Computed values

DFT-r2SCAN gives a (100)-oriented surface of Ga3CuHf3 (space group C2/m, #12) a work function of 3.79 eV.

r2SCAN+rVV10 gives CrMn3Se6 (space group R-3, #148) an incompressibility of 55 GPa.

r2SCAN+rVV10 predicts that Ag24FeP7Te32 (space group P1) has a formation energy per atom of 0.03 eV/atom.

GW (G0W0 from HSE06) gives Cu2BeSiTe4 (space group I-4) (start: HSE06) a calculated Eg of 1.51 eV.

DFT-r2SCAN predicts that Fe2LiP2 (space group I4/mmm, #139) has a net spin moment of 0.35 μ_B/atom.

DFT-r2SCAN gives ScCu2 (space group I4/mmm) a modulus of rigidity of 46 GPa and a modulus of elasticity of 122 GPa.

DFT-HSE06 gives Nb3Gd12PO28 (space group C2/m, #12) a calculated band gap with SOC of 4.16 eV.

r2SCAN+rVV10 gives Pd3P2S8 (space group P-3m1, #164) a V/N of 22.8 Å^3/atom. When it is measured, the volume is 22.54 Å³/atom (diffraction).

DFT-r2SCAN predicts that MgCa3Ge2O8 (space group P21/c, #14) has an incompressibility of 97 GPa.

DFT-HSE06 gives BiK3Se3 (space group P213, #198) a calculated Eg of 2.87 eV.

the study of adsorption in BEEF-vdW (on RPBE's structures) predicts that the (211) surface of Nb3Rh (space group Pm-3n) (slab: large) has a Bayesian error estimate σ for the adsorption energy of hydrogen (BEEF-vdW) of 0.06 eV.

r2SCANh predicts that Zn16GeSi15As16P16 (space group C2, #5) has a V/N of 20.1 Å^3/atom.

DFT-r2SCAN predicts that Pt2MgPa (space group Fm-3m, #225) has a net spin moment of 0.00 μ_B/atom.

DFT-PBEsol predicts that ZnRu2U (space group P4/mmm, #123) has a modulus of rigidity of 70 GPa and a modulus of elasticity of 191 GPa.

DFT-HSE06 predicts that Ir2BaO6 (space group P-31m, #162) has a calculated minimum direct band gap of 1.38 eV, a crystal density of 7.56 g cm⁻³ and a decomposition energy ΔEd (compound minus competing phases) of -4 meV atom⁻¹.

DFT-r2SCAN gives Al4Co (space group Cmmm, #65) a net spin moment of 0.00 μ_B/atom.

DFT-r2SCAN predicts that a (001)-oriented surface of Pd3Co4 (space group I4/mmm, #139) has a work function of 4.82 eV.

r2SCAN+rVV10 predicts that a (010)-oriented surface of RhYO3 (space group Pnma, #62) (remark: may be polar) has a γ_surf of 2.39 J/m².

r2SCAN+rVV10 predicts that InSi2Sb (space group I-42d, #122) has a formation energy per atom of 0.22 eV/atom.

r2SCAN+rVV10 gives a (2-1-12)-oriented surface of CdPb2Br6 (space group P-31m, #162) a γ_surf of 0.20 J/m².

r2SCAN+rVV10 gives Cu3BaSb2 (space group C2/m, #12) an incompressibility of 57 GPa.

HSE06 with spin-orbit coupling where it matters, averaged at 300 K, over all directions predicts that Cd2GeSiP4 (space group I-4, #82) has a HSE06 mean hole effective mass mh* of 0.42 m₀.

DFT-r2SCAN predicts that Ti6N (space group P-31m, #162) has a crystal density of 4.65 g cm⁻³, a crystal binding energy relative to isolated atoms of 5.30 eV/atom and a Fermi-level density of states of 0.753 per eV per atom.

DFT-r2SCAN predicts that Ag16Hg8Ge7RuO32 (space group P1, #1) has a crystal density of 7.71 g cm⁻³, a decomposition energy ΔEd (compound minus competing phases) of 79 meV atom⁻¹, a crystal binding energy relative to isolated atoms of 3.46 eV/atom and a Fermi-level density of states of 0.04 per eV per atom.

DFT-r2SCAN gives α-Mg2GeO4 a crystal density of 4.04 g cm⁻³, a decomposition energy ΔEd (compound minus competing phases) of 18 meV atom⁻¹ and a crystal binding energy relative to isolated atoms of 5.22 eV/atom. Measurements on it find a density of 4.029 g/cm³ (olivine, single crystal, 298 K).

DFT-r2SCAN predicts that Ni5GaAs2 (space group Immm) has a V/N of 12.6 Å^3/atom.

DFT-r2SCAN predicts that spinel Al2CdO4 has a formation energy per atom of -2.69 eV/atom. When it is measured, the formation enthalpy is -1917 kJ/mol (298 K, Kubaschewski's thermochemical tables).

DFT-PBEsol gives a (10-11)-oriented surface of Sr2PbAs2O8 (space group R-3m, #166) a γ_surf of 0.49 J/m².

r2SCANh gives Sr2AsBr (space group R-3m, #166) a V/N of 33.2 Å^3/atom.

r2SCAN+rVV10 gives ZrGe2O6 (space group P42/mnm, #136) a crystal density of 5.89 g cm⁻³, a decomposition energy ΔEd (compound minus competing phases) of 130 meV atom⁻¹ and a crystal binding energy relative to isolated atoms of 5.89 eV/atom.

RPBE gives a (14-50)-oriented surface of Pd4La3 (space group R-3, #148) (remark: on (14−50)) a dissociative adsorption barrier of gas-phase O2 (RPBE) of 0.00 eV.

DFT-r2SCAN gives a (121)-oriented surface of Ir4Fe (space group I4/m, #87) a work function of 5.31 eV.